{"compound": "HfNb3O6", "space_group": "R-3", "method": "r²SCAN shifted to the HSE06 gap", "theoretical onset energy in excess of the band gap E_g [eV]": 0.23, "absorption threshold for vertical transitions at α = 10 μm⁻¹ [eV]": 2.96, "linear absorption coefficient (direct transitions, 589 nm) [per μm]": 0.00, "ideal solar cell efficiency for a 0.5 μm thick absorber with direct absorption only [%]": 15.4}
{"compound": "ZrSnTe", "space_group": "P4/nmm", "method": "r2SCAN", "n(Zr 4d) per atom summed over filled states": 3.1, "centre of gravity of the occupied Zr 4d states with respect to the Fermi energy [eV]": -2.76, "n(Sn 5s) per atom summed over filled states": 1.3, "centre of gravity of the occupied Sn 5s states with respect to the Fermi energy [eV]": -8.03, "n(Sn 5p) per atom summed over filled states": 2.8, "centre of gravity of the occupied Sn 5p states with respect to the Fermi energy [eV]": -3.57}
{"compound": "Na2BeGeTe4", "space_group": "I-4", "method": "r²SCAN+rVV10", "volume per atom [Å3/atom]": 30.4}
{"compound": "Y2FeCoSi2", "space_group": "P-4m2", "method": "r2SCAN", "electronic DOS at the Fermi energy [per eV per atom]": 0.52}
{"compound": "Cs2RbPuCl6", "space_group": "P21/c", "method": "r²SCAN+U", "formation energy per atom [eV per atom]": -2.38}
{"compound": "SrAuIn4", "space_group": "Cmcm", "method": "r2SCAN", "B_0 [GPa]": 52}
{"compound": "Y2MgN", "space_group": "P6_3/mmc", "method": "r2SCAN", "absorption cross section per particle volume (C_abs/V) for a small sphere immersed in water, 400 to 700 nm [μm²/μm³]": 37, "absorption cross section per particle volume (C_abs/V) for a small sphere immersed in water, 700 to 1350 nm [μm²/μm³]": 5.2}
{"compound": "Mg2InPaO6", "space_group": "R3", "method": "HSE06", "theoretical E_g (direct) [eV]": 5.18, "theoretical fundamental gap including spin–orbit effects [eV]": 4.90, "theoretical min. direct gap (incl. SOC) [eV]": 5.01}
{"compound": "MgAgGa14", "space_group": "P4/mmm", "method": "r2SCAN", "hyperbolic window width [eV]": 0.00, "⟨ε_2^inter⟩ (800–2500 nm)": 128}
{"compound": "Y2BiSe", "space_group": "R-3m", "method": "r²SCAN+rVV10", "electronic DOS at the Fermi energy [per eV per atom]": 0.42}
{"compound": "BaCa2F8", "space_group": "C2/m", "method": "r2SCAN", "n(Ba 5p) per atom summed over filled states": 6.0, "occupied Ba 5p band center relative to the valence band maximum [eV]": -8.58, "n(F 2p) per atom summed over filled states": 5.6, "occupied F 2p band center relative to the valence band maximum [eV]": -1.37}
{"compound": "Cs3F5", "space_group": "Fdd2", "method": "r2SCAN", "a-axis hole mass m_h,a [m₀]": 10}
{"compound": "CaSn3S4", "space_group": "Pm", "method": "r²SCAN+rVV10", "energy above the ground-state hull [meV per atom]": 56, "atomisation energy per atom [eV per atom]": 4.07, "crystallographic density D_x [g/cm3]": 4.53, "spin-orbit-corrected formation energy per atom [eV per atom]": -0.949}
{"compound": "Ba3OS2", "space_group": "P-3m1", "method": "r²SCAN+rVV10", "stiffness matrix element C11 [GPa]": 78.6, "stiffness matrix element C12 [GPa]": 42.4, "stiffness matrix element C13 [GPa]": 38.1, "stiffness matrix element C33 [GPa]": 82.7, "stiffness matrix element C44 [GPa]": 36.4, "stiffness matrix element C14 [GPa]": 4.2}
{"compound": "YNi5Sb3", "space_group": "Cmcm", "method": "r2SCAN", "real part of the dielectric function at 633 nm": -0.65, "imaginary permittivity ε″ at 633 nm": 17}
{"compound": "LaCuGa4", "space_group": "Cmcm", "method": "r2SCAN", "n(Ga 4s) per atom summed over filled states": 1.1, "centre of gravity of the occupied Ga 4s states with respect to the Fermi energy [eV]": -6.13, "n(Ga 4p) per atom summed over filled states": 2.0, "centre of gravity of the occupied Ga 4p states with respect to the Fermi energy [eV]": -3.33}
{"compound": "C6H26As2Mn3N8S6", "space_group": "P-1", "method": "r²SCAN+rVV10", "volume per atom [Å3/atom]": 10.6, "experiment": "volume 11.07 Å³/atom (293 K, diffraction)"}
{"compound": "RbClF2", "space_group": "P6_3/mmc", "method": "r2SCAN", "density of states effective mass for electrons [m₀]": 1.6, "effective conduction band density of states (300 K) [per cm³]": 5.3e+19, "energy separation between the two lowest conduction bands [eV]": 0.40, "hole effective mass [m₀]": 7.5, "hole density-of-states effective mass [m₀]": 11, "effective density of states in the valence band at 300 K [per cm³]": 9e+20}
{"compound": "Sr4Sn2N", "space_group": "I4_1/amd", "method": "r2SCAN", "net spin moment [μ_B/atom]": 0.08}
{"compound": "Hf2SbAs", "space_group": "R3m", "method": "r2SCAN", "n(As 4s) per atom summed over filled states": 1.4, "centre of gravity of the occupied As 4s states with respect to the Fermi energy [eV]": -12.57, "n(As 4p) per atom summed over filled states": 3.7, "centre of gravity of the occupied As 4p states with respect to the Fermi energy [eV]": -4.61}
{"compound": "Ca6Si2ON", "space_group": "Fm-3m", "method": "r2SCAN", "elastic shear modulus [GPa]": 44.6, "E [GPa]": 109, "negative ratio of transverse to axial strain": 0.22, "crystallographic density D_x [g/cm3]": 2.55, "incompressibility K [GPa]": 64.2, "A^U": 0.15}
{"compound": "In12GeBi3", "space_group": "P4/mmm", "method": "r2SCAN", "Bader volume averaged over In sites [Å^3]": 26.0, "Bader volume averaged over Ge sites [Å^3]": 25.2, "Bader volume averaged over Bi sites [Å^3]": 32.7}
{"compound": "nickel(II) selenate (NiSeO4)", "space_group": "Pmn2_1", "method": "r²SCAN+U", "minimum Se–O interatomic distance [Å]": 1.62, "minimum Ni–O interatomic distance [Å]": 2.05}
{"compound": "ScRuPdAl", "space_group": "F-43m", "method": "r2SCAN", "n(Sc 3d) per atom summed over filled states": 1.8, "centre of gravity of the occupied Sc 3d states with respect to the Fermi energy [eV]": -2.82, "n(Ru 4d) per atom summed over filled states": 7.6, "centre of gravity of the occupied Ru 4d states with respect to the Fermi energy [eV]": -2.21, "n(Pd 4d) per atom summed over filled states": 9.2, "centre of gravity of the occupied Pd 4d states with respect to the Fermi energy [eV]": -4.26}